Simulation summary

La3ScO6 (R-3), evaluated at temperature T = 600 K by r²SCAN => κL 2.8 W/(m·K), isotope-pure lattice thermal conductivity (LTC) 2.8 W/(m·K), lattice thermal conductivity κL for 100 nm grains 2.2 W/(m·K), phonon thermal diffusivity 1.2 mm²/s, constant-volume heat capacity 2.40 MJ/(m³ K), heat-capacity-weighted anharmonic phonon linewidth as a percentage of frequency 6.3
Ca4Bi2O9 (P-3c1), at 600 K by r²SCAN => κL 2.9 W/(m·K), isotope-pure lattice thermal conductivity (LTC) 2.9 W/(m·K), lattice thermal conductivity κL for 100 nm grains 2.2 W/(m·K), phonon thermal diffusivity 1.1 mm²/s, constant-volume heat capacity 2.71 MJ/(m³ K), heat-capacity-weighted anharmonic phonon linewidth as a percentage of frequency 4.1
Na5Tm4Si4O16F (I-4), at 300 K by r²SCAN => κL,a 1.7 W/(m·K), lattice thermal conductivity κl in the b direction 1.7 W/(m·K), LTC along the c-axis 2.4 W/(m·K)
ZrNBr (Pmmn), at 300 K by r²SCAN+rVV10 => κL 7.7 W/(m·K), isotope-pure lattice thermal conductivity (LTC) 7.8 W/(m·K), lattice thermal conductivity κL for 100 nm grains 5.6 W/(m·K), phonon thermal diffusivity 4.8 mm²/s, constant-volume heat capacity 1.59 MJ/(m³ K), heat-capacity-weighted anharmonic phonon linewidth as a percentage of frequency 2.0
perovskite neodymium gallate, evaluated at temperature T = 300 K by r²SCAN => κL 6.4 W/(m·K), isotope-pure lattice thermal conductivity (LTC) 6.5 W/(m·K), lattice thermal conductivity κL for 100 nm grains 4.1 W/(m·K), phonon thermal diffusivity 2.2 mm²/s, constant-volume heat capacity 2.85 MJ/(m³ K), heat-capacity-weighted anharmonic phonon linewidth as a percentage of frequency 2.5; vs observed: thermal conductivity 6.8 W/(m K) (295 K, dc heated bar)
K2NaGaAs2 (Ibam), at 300 K by r²SCAN+rVV10 => κL,a 2.0 W/(m·K), lattice thermal conductivity κl in the b direction 1.2 W/(m·K), LTC along the c-axis 2.7 W/(m·K)
Mg2GeSe4 (I-42m), evaluated at temperature T = 300 K by r²SCAN+rVV10 => κL 4.0 W/(m·K), isotope-pure lattice thermal conductivity (LTC) 4.1 W/(m·K), lattice thermal conductivity κL for 100 nm grains 2.7 W/(m·K), phonon thermal diffusivity 2.8 mm²/s, constant-volume heat capacity 1.42 MJ/(m³ K), heat-capacity-weighted anharmonic phonon linewidth as a percentage of frequency 1.2
ZnCoF6 (R-3), evaluated at temperature T = 300 K by r²SCAN+U => κL 5.6 W/(m·K), isotope-pure lattice thermal conductivity (LTC) 5.6 W/(m·K), lattice thermal conductivity κL for 100 nm grains 4.2 W/(m·K), phonon thermal diffusivity 1.9 mm²/s, constant-volume heat capacity 2.98 MJ/(m³ K), heat-capacity-weighted anharmonic phonon linewidth as a percentage of frequency 3.0